DFT results

Q: What does DFT (PBE) give for Ir1 Mo1 O5 [Amm2] (+3% biaxial strain in the (001) plane)?
A: The volume is 13.9 Å³/atom.

Task: estimate the r²SCAN+D3(BJ) result for ordered PtSe1.5Te0.5 [P-3m1].
Answer: volume 21.6 Å³/atom

Task: estimate the WC result for paraelectric lithium niobate.
Answer: volume 10.7 Å³/atom
As measured, LiNbO3 (R-3c) has a volume of 10.29 Å³/atom (diffraction).

Task: estimate the SevenNet-0 (machine-learned potential) result for Ba2 O6 Ru1 Ti1 [P4/mmm].
Answer: volume 13.2 Å³/atom

Task: estimate the DFT (PBE) result for Al3 N1 O3 [R-3m] (+2% uniaxial strain along [0001]).
Answer: volume 9.4 Å³/atom

Q: What does PET-OMat-S (machine-learned potential) give for brownmillerite barium indate?
A: The volume is 17.7 Å³/atom.
Measurements on it find a volume of 16.97 Å³/atom (diffraction).

Task: estimate the MACE-MPA-0 (machine-learned potential) result for S1 Se1 Sn1 [Cc] (+1.6% uniaxial strain along [010]).
Answer: volume 31.6 Å³/atom

Q: What does MACE-MPA-0 (machine-learned potential) give for O4 Pt1 Rh1 [Cmmm]?
A: The volume is 11.1 Å³/atom.

Q: What does PET-MAD-S 1.6 (machine-learned potential) give for Sr2IrO4 (distrontium iridium tetroxide) [I4/mmm] (at 4.5 GPa)?
A: The volume is 13.4 Å³/atom.
Experimentally, Sr2IrO4 (I41/acd) at ambient pressure has a volume of 13.89 Å³/atom (diffraction).

Q: What does SevenNet-0 (machine-learned potential) give for orthorhombic Fe3B [Pnma]?
A: The volume is 9.8 Å³/atom.

Task: estimate the rev-vdW-DF2 result for 1T-PtSe2 [P-3m1].
Answer: volume 21.1 Å³/atom
As measured, it has a volume of 20.18 Å³/atom (diffraction).

Task: estimate the DFT (PBEsol) result for α-ditungsten carbide [P-3m1].
Answer: volume 12.3 Å³/atom

Task: estimate the r²SCAN+rVV10 result for MgLa4P4O [P-43m].
Answer: volume 24.5 Å³/atom

Q: What does PET-OMat-S (machine-learned potential) give for MgCdZn2S4 [Amm2] (+1.2% biaxial strain in the (010) plane)?
A: The volume is 22.7 Å³/atom.

Q: What does PET-OMAD-S (machine-learned potential) give for MgScGaO4 [R3m] (+1.6% biaxial strain in the (0001) plane)?
A: The volume is 11.4 Å³/atom.

Task: estimate the DFT-LDA result for Ti5Nb2N7 [C2/m] (C2/m order with 48% unlike pairs).
Answer: volume 9.5 Å³/atom

Task: estimate the DFT (PBEsol) result for Co3 Y1 [R-3m] (-0.8% biaxial strain in the (0001) plane).
Answer: volume 13.7 Å³/atom
As measured, unstrained Co3 Y1 (R-3m) has a volume of 14.77 Å³/atom (diffraction).

Q: What does DFT (PBEsol) give for Ca2NH [P-3m1] (-3% uniaxial strain along [0001])?
A: The volume is 15.3 Å³/atom.
As measured, unstrained Ca2NH (Fd-3m) has a volume of 16.28 Å³/atom (293 K, diffraction).

Q: What does DFT (PBE) give for Li2 Mo1 O6 Ti1 [P4/mmm] (at 10 GPa)?
A: The volume is 10.9 Å³/atom.

Q: What does EAM (force field) give for TaNi [P4/nmm] (at 7.5 GPa) (remark: doubtful: it relaxed to a cell whose proportions differ from the given one's by over 8%)?
A: The volume is 13.4 Å³/atom.

Task: estimate the r2SCAN meta-GGA result for A15 Mo3Os [Pm-3n].
Answer: volume 15.3 Å³/atom
Measurements on it find a volume of 15.33 Å³/atom (diffraction).

Q: What does MACE-MPA-0 (machine-learned potential) give for ordered HgSe0.5Te0.5 [P-4m2]?
A: The volume is 34.1 Å³/atom.

Task: estimate the AM05 result for CoGe2 (cobalt digermanide) [Cmce].
Answer: volume 14.0 Å³/atom

Task: estimate the Stillinger-Weber (force field) result for wurtzite ZnS [P63mc] (-1% biaxial strain in the (0001) plane).
Answer: volume 19.6 Å³/atom
In experiments on unstrained ZnS (P63mc), the volume is 19.81 Å³/atom (diffraction).

Task: estimate the MACE-MPA-0 (machine-learned potential) result for As2 Cr2 I2 V1 [C2/m] (+2.4% uniaxial strain along [001]).
Answer: volume 24.6 Å³/atom

Q: What does DFT-LDA give for ordered In0.5Al0.5P0.5As0.5 [P3m1]?
A: The volume is 23.6 Å³/atom.

Task: estimate the WC result for Bi1 Pb1 [Fm-3m].
Answer: volume 32.9 Å³/atom

Task: estimate the r2SCAN meta-GGA result for ordered Sn0.6Ge0.4 [P4/mbm] (+0.5% uniaxial strain along [110]).
Answer: volume 24.0 Å³/atom

Q: What does DFT (PBE) give for ordered Ba0.5Ca0.5F2 [R-3m]?
A: The volume is 17.5 Å³/atom.

Task: estimate the DFT (PBEsol) result for Cd2STe [P3m1].
Answer: volume 29.0 Å³/atom

Q: What does r2SCAN meta-GGA give for Al4 Co2 Cu1 Pt1 [P1] (+1.6% uniaxial strain along [001])?
A: The volume is 12.9 Å³/atom.

Q: What does DFT (PBEsol) give for C1 Ge7 Si8 [Amm2] (+1% uniaxial strain along [100])?
A: The volume is 19.8 Å³/atom.